DFT results

According to r2SCAN meta-GGA, Zn3PdAg (C2/c) (at 2.5 GPa) has a lattice parameter along the a axis of 4.609 angstrom, a b of 13.94 angstrom, a unit-cell edge length c of 4.716 angstrom, a density ρ of 9.463 g/cm3, a mean distance to the closest neighbouring atom of 2.636 angstrom and a distance from zinc to the closest atom in its first coordination shell of 2.606 angstrom.

At the r2SCAN meta-GGA level, Lu4N2S2Se (C2/m) shows a lattice parameter along the a axis of 12.64 angstrom, a b of 3.744 angstrom, a unit-cell edge length c of 9.740 angstrom, a density ρ of 7.913 g/cm3, a mean distance to the closest neighbouring atom of 2.314 angstrom and a β (conventional cell) of 127.5 °.

At the r2SCAN meta-GGA level, KZrF5 (potassium zirconium fluoride) (Immm) (-0.5% biaxial strain parallel to (001)) shows a lattice parameter along the a axis of 4.167 angstrom, a b of 7.380 angstrom, a unit-cell edge length c of 9.121 angstrom, a density ρ of 2.668 g/cm3, a mean distance to the closest neighbouring atom of 2.083 angstrom and a distance from zirconium to the closest atom in its first coordination shell of 1.972 angstrom.

At the r2SCAN meta-GGA level, CdZnSnSe4 (cadmium zinc tin selenide) (I-4) (+1% biaxial strain parallel to (001)) shows a lattice parameter along the a axis of 5.900 angstrom, a unit-cell edge length c of 11.15 angstrom, a density ρ of 5.240 g/cm3, a mean distance to the closest neighbouring atom of 2.511 angstrom, a distance from zinc to the closest atom in its first coordination shell of 2.470 angstrom and a maximum distance from Zn to its first-shell neighbors of 2.470 angstrom.

At the r2SCAN meta-GGA level, ordered AlSnSe1.5S0.5 (Fmm2) shows a lattice parameter along the a axis of 6.205 angstrom, a b of 11.16 angstrom, a unit-cell edge length c of 11.91 angstrom, a density ρ of 4.514 g/cm3, a mean distance to the closest neighbouring atom of 2.510 angstrom and a mean interatomic distance between tin and its 6 nearest neighbouring atoms of 3.091 angstrom.

According to r2SCAN meta-GGA, SrSn2As2 (strontium tin arsenide) (C2/m) has a lattice parameter along the a axis of 7.339 angstrom, a b of 4.246 angstrom, a unit-cell edge length c of 9.314 angstrom, a density ρ of 5.629 g/cm3, a mean distance to the closest neighbouring atom of 2.868 angstrom and a mean interatomic distance between arsenic and its 6 nearest neighbouring atoms of 2.975 angstrom.

According to r2SCAN meta-GGA, Zr3N2 (R-3m) (at 1.5 GPa) has a lattice parameter along the a axis of 3.256 angstrom, a unit-cell edge length c of 23.60 angstrom, a density ρ of 6.936 g/cm3, a mean distance to the closest neighbouring atom of 2.292 angstrom, a distance from zirconium to the closest atom in its first coordination shell of 2.286 angstrom and a maximum distance from Zr to its first-shell neighbors of 2.300 angstrom.

According to r2SCAN meta-GGA, copper zinc germanium selenide (I-4) has a lattice parameter along the a axis of 5.599 angstrom, a unit-cell edge length c of 11.11 angstrom, a density ρ of 5.540 g/cm3 and a mean distance to the closest neighbouring atom of 2.406 angstrom. Measurements on Cu2ZnGeSe4 (I-4) find a = 5.607, c = 11.04 Å (powder XRD). Measurements on Cu2ZnGeSe4 (tetragonal stannite, I-42m) find a density of 5.54 g/cm³ (calculated from X-ray cell).